ThCr2Si2 (I4/mmm) / GGA-PBEsol / DOS near E$_{F}$ (about ±0.2 eV): 0.859 states/eV per atom / maximum local spin moment: 1.992 μB [expt.: ordered moment 1.2 μB (for Cr, give or take 0.15, at 1.5 K, by neutron diffraction, on a powder)]
W4Ag (I4/m) / LDA / DOS near E$_{F}$ (about ±0.2 eV): 0.797 states/eV per atom
Mo1 N2 Ti1 (#187) / r²SCAN / DOS near E$_{F}$ (about ±0.2 eV): 0.558 states/eV per atom / Fermi velocity averaged over the Fermi surface: 2.619 10⁵ m/s
In1 Mn1 Ni2 (#225) / LDA (VWN) / DOS near E$_{F}$ (about ±0.2 eV): 0.702 states/eV per atom / Fermi velocity averaged over the Fermi surface: 4.550 10⁵ m/s / spin polarization around the Fermi energy: -32.97 % / maximum local spin moment: 3.443 μB [expt.: ordered moment 3.7 μB (for Mn, 15 K, XMCD)]